Calculated properties

compound	space group	system	functional	remark	result	experimental value
orthorhombic GaAlCo2Sc	Cmmm	(1+1) SL	revTPSS	-	theoretical energy gap 0.00 eV	-
trigonal AgRh2	P-3m1	-	HSE06	-	density of states within about 0.4 eV of the Fermi energy 0.732 states/eV per atom; Hill shear modulus 80.90 GPa; aggregate Young's modulus Y (VRH) 211.8 GPa; elastic stiffness coefficient c11 350.6 GPa; elastic stiffness coefficient c12 122.0 GPa; elastic stiffness coefficient c13 107.1 GPa	-
tetragonal SnVO4	P-421m	(2+2) SL	AM05	-	net magnetization 0.17 Bohr magnetons per atom	-
rock-salt InSb	Fm-3m	-	MACE-MPA-0 (machine-learned potential)	-	cell volume per atom 28.6 Å³/atom	InSb (F-43m): volume 33.85 Å³/atom (diffraction)
Y2SnGe	Amm2	1 + 1 superlattice	LDA	-	density of states within about 0.4 eV of the Fermi energy 0.543 states/eV per atom	-
tetragonal SnZnTi6	P4/mmm	(1+1) SL	TM	-	density of states within about 0.4 eV of the Fermi energy 1.286 states/eV per atom	-
2H-NbS2	-	-	HSE06+D3(BJ)	-	heat of formation -1.27 eV/atom	NbS2 (phase not stated): formation enthalpy -356 kJ/mol (298.15 K)
rhombohedral Ag3Mg3Pt2	R-3m	(1+1) SL	r2SCAN	-	theoretical energy gap 0.00 eV	-
hexagonal PtPdTe2	P-6m2	(2+2) SL	r2SCAN	-	heat of formation -0.28 eV/atom	-
orthorhombic GaHg3Ba4	Pmm2	-	HSE06	-	cell volume per atom 38.2 Å³/atom	-
orthorhombic Co2FeMnSi2	Pmc21	(1+1) SL	PBEsol	-	heat of formation -0.47 eV/atom	-
Ta2Ti2WRu3	P4/mmm	4 + 4 superlattice	HSE06	-	density of states within about 0.4 eV of the Fermi energy 0.417 states/eV per atom; Hill shear modulus 88.10 GPa; aggregate Young's modulus Y (VRH) 236.2 GPa; elastic stiffness coefficient c11 384.4 GPa; elastic stiffness coefficient c12 191.2 GPa; elastic stiffness coefficient c13 157.8 GPa	-
Ru6Co4CuNi	P3m1	1 + 1 superlattice	MACE-MPA-0 (machine-learned potential)	-	compression modulus 228 GPa	-
hexagonal Ni3Mo	P63/mmc	-	MGGAC	-	density of states within about 0.4 eV of the Fermi energy 1.026 states/eV per atom	-
monoclinic PtRuMo2Si2	P21/c	(2+2) SL	PBEsol	-	cell volume per atom 14.0 Å³/atom	-
monoclinic SnPt2GeO2	Pc	(1+1) SL	LAK	doubtful: it includes the strain energy of another functional's geometry	heat of formation -0.90 eV/atom	-
orthorhombic Pd3Ni3V2	Pmmn	(2+2) SL	PBEsol	-	cell volume per atom 12.4 Å³/atom	-
trigonal Mn6O	P-31m	-	PBEsol	-	theoretical energy gap 0.00 eV	-
tetragonal TiZrO4	I-4m2	(1+1) SL	HSE06	-	cell volume per atom 12.8 Å³/atom	-
SnZnS2	-	sheet	SevenNet-l3i5 (machine-learned potential)	doubtful: it includes the strain energy of another functional's geometry	heat of formation -0.46 eV/atom	-
tetragonal InCuPt2	I4/mmm	-	SevenNet-l3i5 (machine-learned potential)	-	cell volume per atom 15.9 Å³/atom	-
tetragonal Bi2HgZnSr2Na2	P-4m2	(1+1) SL	LDA	-	theoretical energy gap 0.19 eV	-
AuInGeSe4	I-4	-	PBE0	-	theoretical energy gap 1.84 eV	-
C15 V2Ta	-	-	PBEsol	-	cell volume per atom 14.6 Å³/atom	volume 15.29 Å³/atom (diffraction)
NaCl-type HgSe	-	-	SCAN	-	density of states within about 0.4 eV of the Fermi energy 0.447 states/eV per atom	-
L12 Ni3Mn	Pm-3m	-	LDA	-	heat of formation -0.04 eV/atom	-
Sc2Se3	-	nanosheet	LDA	-	theoretical lowest direct band-gap energy E_dir 1.743 eV	-
cubic InAuHf	F-43m	-	PBEsol	-	hole effective mass (harmonic mean over directions) 0.537 mₑ; Hill shear modulus 58.39 GPa; aggregate Young's modulus Y (VRH) 152.0 GPa; elastic stiffness coefficient c11 187.8 GPa; elastic stiffness coefficient c12 97.44 GPa; elastic stiffness coefficient c44 69.32 GPa	-
trigonal Sn2Zr2S5Se2Te	P3m1	(4+4) SL	HSE06+D3(BJ)	-	density of states within about 0.4 eV of the Fermi energy 0.103 states/eV per atom	-
monoclinic Ir3SiGe	P2/m	(1+1) SL	r2SCAN	-	ρ 15.22 g cm⁻³; mean nearest-neighbour distance 2.427 angstrom; unit-cell parameter a 5.240 angstrom; lattice parameter b 4.031 angstrom; unit-cell parameter c 6.997 angstrom; β (conventional cell) 90.22 deg	-
tetragonal Mn2Mo2VTaGe2	P-4m2	(1+1) SL	PBEsol	-	heat of formation -0.08 eV/atom	-
GaSe	-	nanosheet, two monolayers stacked with a 180° twist, selenium above selenium	LDA	-	valence band maximum below the vacuum level 5.77 eV	-